| compound | symmetry | case | experimental value | functional | remark | volume [Å³/atom] |
|---|---|---|---|---|---|---|
| In5Sn2 | C2/m | +1.5% uniaxial strain along [100] | - | MACE-MPA-0 (machine-learned potential) | - | 27.4 |
| GaVO₄ | Pnc2, #30 | - | - | PET-OMAD-S (machine-learned potential) | - | 9.8 |
| NiAs-type IrSn | P63/mmc | at 12 GPa | IrSn (P63/mmc) at ambient pressure: volume 19.05 Å³/atom (diffraction) | HSE06 | - | 18.2 |
| BeCdGeO₄ | I4̄, #82 | - | - | r2SCAN | - | 12.1 |
| GaAlPAs | Pmm2 | - | - | LDA | - | 21.3 |
| Hf2Mn | I4/mmm | - | - | PET-OMat-S (machine-learned potential) | - | 17.9 |
| Sc₂Pb₃Ge | Pm, #6 | - | - | PBEsol | doubtful: it relaxed to a cell whose proportions differ from the given one's by over 8% | 23.3 |
| Sn₂FeTe₂F₂ | P4̄m2, #115 | - | - | SevenNet-l3i5 (machine-learned potential) | - | 20.1 |
| B2 TiRu | Pm3̄m, #221 | - | volume 14.42 Å³/atom (diffraction) | SCAN | - | 14.3 |
| Ga3AsBi2 | P4/mmm | - | - | PBEsol | - | 22.4 |
| CsRb₂Ag₃As₂ | R3̄m, #166 | - | - | r2SCAN | - | 30.9 |
| Ga4Si3GeO14 | R-3m | - | - | HSE06 | - | 8.9 |
| Ca₆HfS₈ | Fm3̄m, #225 | +1.5% uniaxial deformation along [111] | - | MACE-MPA-0 (machine-learned potential) | - | 24.6 |
| YRh2B2C | I4/mmm | at 5 GPa | - | PET-OMat-S (machine-learned potential) | - | 12.1 |
| PtAg₂CuAl₄ | P3m1, #156 | - | - | PBEsol | - | 15.7 |
| AuZnAs | P6₃mc, #186 | - | - | PBEsol | - | 20.1 |
| simple hexagonal Si | P6/mmm, #191 | - | Si (Fd-3m): volume 20.02 Å³/atom (300 K, diffraction) | SOGGA | - | 14.6 |
| SnSe | P4/nmm, #129 | - | SnSe (Fm-3m): volume 27.27 Å³/atom (diffraction) | rev-vdW-DF2 | - | 27.5 |
| GaAlN2 | Cm | -0.8% biaxial strain in the (001) plane | - | PET-MAD-S 1.6 (machine-learned potential) | - | 10.8 |
| Sb₂Al₃PAs₄ | Imm2, #44 | - | - | PBEsol | - | 26.0 |
| Nb11Ta | Cmmm | at 9 GPa | - | GFN1-xTB (tight binding) | - | 17.6 |
| La6InSe8 | Fm-3m | - | - | r2SCAN | - | 30.1 |
| AsO2 | Pmna | at 6 GPa | AsO2 (Pnma) at ambient pressure: volume 13.63 Å³/atom (diffraction) | rev-vdW-DF2 | - | 12.5 |
| Cs₂CaSnO₄ | P1̄, #2 | P2/m site ordering | - | HSE06 | - | 17.5 |
| Li₄CdN₂ | C2/m, #12 | +1.2% isotropic strain within the (0001) plane | - | PBEsol | - | 11.1 |
| LaPt2Ge2 | P4/nmm | - | - | PET-OMAD-S (machine-learned potential) | - | 19.1 |
| CrTa₄ZrB₆ | P2/m, #10 | - | - | HSE12s | - | 11.8 |
| ZrCo₂Al | P4/mmm, #123 | 33% unlike-species pairs, P4/mmm ordering | - | r2SCAN | - | 13.7 |
| Hf₄Zr₂CoBi₂ | Amm2, #38 | - | - | SCAN+rVV10 | - | 20.9 |
| RhCuSn₃ | I4mm, #107 | - | - | r2SCAN | - | 20.1 |
| VOBr₃ | Aem2, #39 | - | - | rev-vdW-DF2 | - | 30.9 |
| BiNbO4 | P-1 | +1% biaxial strain in the (010) plane | unstrained BiNbO4 (P-1): volume 13.55 Å³/atom (diffraction) | PET-OMat-S (machine-learned potential) | - | 14.4 |